Calculated properties

[PBEsol] SiO2 (C2): atomic volume = 17 A^3/atom; vs experiment: SiO2 (P3221): volume = 12.56 Å³/atom (diffraction)
[PBE0] 4H-SiC, -2.4% (0001) biaxial strain, out-of-plane dimension fixed: theoretical lowest direct band-gap energy E_dir = 5.260 eV; vs experiment: unstrained SiC (3C, F-43m): smallest direct gap = 5.8 eV (X5v-X1c critical point transition, assigned with band calculation, reflectivity)
[rigid-ion Morse (force field)] cubic SrTiO3 (Pm-3m), pressure: 4.5 GPa: atomic volume = 12 A^3/atom; vs experiment: SrTiO3 (Pm-3m) at ambient pressure: volume = 11.85 Å³/atom (diffraction)
[LAK] AuCu2 (P-3m1): density of states within about 0.2 eV of the Fermi energy = 0.277 states/eV per atom, average Fermi velocity = 11.47 10⁵ m/s
[HSE06] Al4Sb3Bi (Cm): theoretical bandgap = 1.4 eV
[PBE] Zn2SSe (R3m), uniaxial strain ε = +0.75% along [1-100]: atomic volume = 22 A^3/atom
[PBE+D3(BJ)] SnGe2SiO8 (C2/m): orientationally averaged effective hole mass (harmonic average) = 1.452 m_e
[r²SCAN] layered hexagonal AlN, under biaxial strain of +1.5% in the (10-10) plane: static relative permittivity = 45; vs experiment: unstrained AlN (hexagonal, P63mc): static permittivity = 8.9 (at 1 MHz)
[rigid-ion Morse (force field)] MgZnO2 (P3m1), -1.5% biaxial strain in the (0001) plane: atomic volume = 12 A^3/atom
[WC] VPt2Si3 (Pmc2_1), under biaxial strain of +2.4% in the (001) plane: density of states within about 0.4 eV of the Fermi energy = 0.389 states/eV per atom
[r²SCAN] Pt: density of states within about 0.2 eV of the Fermi energy = 1.758 states/eV per atom, average Fermi velocity = 4.300 10⁵ m/s, shear modulus (VRH average) = 54.91 GPa, Hill Young's modulus E_H = 154.4 GPa, elastic tensor component C11 = 334.3 GPa, elastic tensor component C12 = 244.3 GPa; vs experiment: shear modulus = 60.9 GPa (annealed), Young's modulus = 167 GPa (thin rod), C11 = 347 GPa (fcc), C12 = 250.7 GPa (cubic, single crystal)
[MACE-MPA-0 (machine-learned potential)] Hf2Au3Ga3 (Amm2), uniaxial strain ε = -1.6% along [001]: strain energy per atom = 0.623 meV atom⁻¹, uniaxial stress (+ tensile, − compressive) = -0.780 GPa
[LAK] Sn3GeO8 (P2): E_form = -2.0 eV per atom
[PBEsol] Mg3SSe2 (P3m1): atomic volume = 25 A^3/atom
[MACE-MPA-0 (machine-learned potential)] LuAl3O6 (R3), using the GaAl3O6 cell parameters (remark: without LO-TO splitting): highest phonon wavenumber at q = 0 (without LO–TO splitting) = 809 1/cm
[PET-OMat-S (machine-learned potential)] Ga2AlAs3 (R3): atomic volume = 24 A^3/atom
[PBE] 211 MAX phase V2AlC, +3% uniaxial deformation along [0001], cell otherwise fixed: density of states within about 0.2 eV of the Fermi energy = 0.584 states/eV per atom
[LDA] ZnBi2Te4, freestanding sheet: VBM depth below vacuum = 5.1 eV
[PBE] WP (P-6m2), pressure: 10 GPa: lattice parameter a = 3.193 angstrom, lattice parameter c = 3.191 angstrom, mass density = 12.67 g/cc, average distance from each atom to its closest neighbor = 2.438 angstrom; vs experiment: WP (MnP-type, Pnma) at ambient pressure: density = 12.3 g/cm³
[PBE] SnSi2Ge3 (Imm2), -1.2% biaxial strain in the (001) plane (remark: doubtful: the gap is so narrow that the bands may be inverted): average electron effective mass = 0.12 m_e
[PBEsol] Sr2HfZrO6 (P4/mmm): atomic volume = 14 A^3/atom
[r²SCAN] wolframite NiWO4, under biaxial strain of +0.75% in the (001) plane: orientationally averaged effective hole mass (harmonic average) = 2.311 m_e, maximum site-projected spin moment = 1.671 μB, strain energy per atom = 0.958 meV atom⁻¹, average in-plane normal stress (+ tensile, − compressive) = 2.195 GPa; vs experiment: unstrained NiWO4 (P2/c): ordered moment = 2.25 μB (single crystal, for Ni, single-crystal neutron diffraction)
[PET-OMat-S (machine-learned potential)] InGa4P2Sb3 (R3m), under biaxial strain of -1.5% in the (0001) plane: strain energy per atom = 4.499 meV atom⁻¹, average in-plane normal stress (+ tensile, − compressive) = -1.817 GPa
[WC] Fe7Co4Ni3 (P4/mmm): density of states within about 0.4 eV of the Fermi energy = 1.013 states/eV per atom, spin polarization near the Fermi level = -69.46 %, maximum site-projected spin moment = 2.736 μB